- ordered BaZr<sub>0.5</sub>Hf<sub>0.5</sub>O<sub>3</sub> (P4/mmm, No. 123): PBEsol crystallographic density D<sub>x</sub> 7.337 g/cm³, average nearest-neighbor distance ⟨d<sub>NN</sub>⟩ 2.254 Å, a-axis length 5.896 Å, cell length c 4.169 Å, mean Hf-site bond distance (CN = 5) 2.079 Å
- ordered Ca<sub>0.5</sub>Ba<sub>0.5</sub>ZrO<sub>3</sub> (Amm2, No. 38): PBE crystallographic density D<sub>x</sub> 5.158 g/cm³, average nearest-neighbor distance ⟨d<sub>NN</sub>⟩ 2.159 Å, a-axis length 4.158 Å, unit cell dimension b 8.250 Å, cell length c 8.556 Å, shortest distance between zirconium and a neighbouring atom 2.025 Å
- KAu<sub>3</sub>O<sub>2</sub> (P-3m1, No. 164): PBE (remark: doubtful) crystallographic density D<sub>x</sub> 7.254 g/cm³
- K<sub>2</sub>CdF<sub>2</sub>Cl<sub>2</sub> (P4/mmm, No. 123): r²SCAN+D3(BJ) crystallographic density D<sub>x</sub> 2.831 g/cm³, average nearest-neighbor distance ⟨d<sub>NN</sub>⟩ 2.526 Å, a-axis length 4.450 Å, cell length c 8.872 Å, average distance from the Cl site to its first coordination shell 2.564 Å
- CaTl<sub>2</sub>Si<sub>2</sub> (P4mm, No. 99): PBEsol crystallographic density D<sub>x</sub> 5.900 g/cm³, average nearest-neighbor distance ⟨d<sub>NN</sub>⟩ 2.827 Å, a-axis length 4.476 Å, cell length c 7.095 Å, mean Tl-site bond distance (CN = 10) 3.084 Å
- ordered In<sub>0.25</sub>Ga<sub>0.75</sub>S (P3m1, No. 156): r²SCAN+D3(BJ) crystallographic density D<sub>x</sub> 4.163 g/cm³, average nearest-neighbor distance ⟨d<sub>NN</sub>⟩ 2.378 Å, a-axis length 3.644 Å, cell length c 15.69 Å, mean S-site bond distance (CN = 3) 2.378 Å
- SnF2 (P41212), +1.6% uniaxial strain along [100]: PBE crystallographic density D<sub>x</sub> 4.316 g/cm³, largest Sn–ligand distance in the first coordination shell 2.371 Å, mean strain normal to the load axis -0.528 %; vs measured: unstrained SnF2 (monoclinic, C2/c): density 4.875 g/cm³ (single crystal, 293 K, X-ray)
- ZnSnSe<sub>2</sub> (Imma, No. 74): rev-vdW-DF2 crystallographic density D<sub>x</sub> 5.288 g/cm³, average nearest-neighbor distance ⟨d<sub>NN</sub>⟩ 2.631 Å, a-axis length 7.193 Å, unit cell dimension b 7.241 Å, cell length c 8.248 Å, mean Se-site bond distance (CN = 4) 2.718 Å
- Mo6SnS8 (R-3): PBEsol crystallographic density D<sub>x</sub> 5.869 g/cm³, average nearest-neighbor distance ⟨d<sub>NN</sub>⟩ 2.417 Å, a-axis length 9.065 Å, cell length c 11.34 Å, mean Sn-site bond distance (CN = 8) 2.969 Å; vs measured: a = 9.206, c = 11.364 Å (diffraction)
- trigermanium tetranitride (I-43d, No. 220), (110) plane strained biaxially by -1.5%: PBE crystallographic density D<sub>x</sub> 5.726 g/cm³, average nearest-neighbor distance ⟨d<sub>NN</sub>⟩ 1.849 Å, shortest bond length from Ge to its first coordination sphere 1.847 Å, largest Ge–ligand distance in the first coordination shell 1.861 Å, out-of-plane strain normal to (110) 0.838 %; vs measured: unstrained Ge3N4 (rhombohedral, R-3): density 5.25 g/cm³ (pycnometry)
- PbAl<sub>2</sub>ZrO<sub>6</sub> (P4/mmm, No. 123): PBEsol crystallographic density D<sub>x</sub> 7.333 g/cm³, average nearest-neighbor distance ⟨d<sub>NN</sub>⟩ 1.986 Å, a-axis length 3.690 Å, cell length c 7.457 Å, mean Pb-site bond distance (CN = 12) 2.749 Å
- Ti<sub>4</sub>AlSi<sub>3</sub> (I4/mmm, No. 139): r²SCAN crystallographic density D<sub>x</sub> 4.298 g/cm³, average nearest-neighbor distance ⟨d<sub>NN</sub>⟩ 2.739 Å, a-axis length 5.477 Å, cell length c 7.797 Å, mean Al-site bond distance (CN = 12) 2.745 Å